1. LuYOsMg (F-43m), +0.8% uniaxial strain parallel to [110]: DFT-PBEsol volume 21 Å³ per atom
2. Cu3BrI2 (Cm), Cm order: vdW-DF volume 28 Å³ per atom
3. SnSiO4 (C2221): SevenNet-l3i5 (machine-learned potential) volume 18 Å³ per atom
4. In2PAs (P-4m2): DFT-r2SCAN volume 27 Å³ per atom
5. Si2N2O (Imm2): MACE-MPA-0 (machine-learned potential) volume 12 Å³ per atom [expt.: Si2N2O (Cmc21): volume 11.81 Å³/atom (diffraction)]
6. fluorite-type Al2Cu: PET-OMat-S (machine-learned potential) volume 16 Å³ per atom [expt.: Al2Cu (I4/mcm): volume 14.96 Å³/atom (diffraction)]
7. Na2HgO2 (I4/mmm): DFT (LDA) volume 14 Å³ per atom [expt.: volume 15.49 Å³/atom (diffraction)]
8. MnInAl (Fmmm), (010)-plane biaxial strain: -0.8%: DFT-PBEsol volume 17 Å³ per atom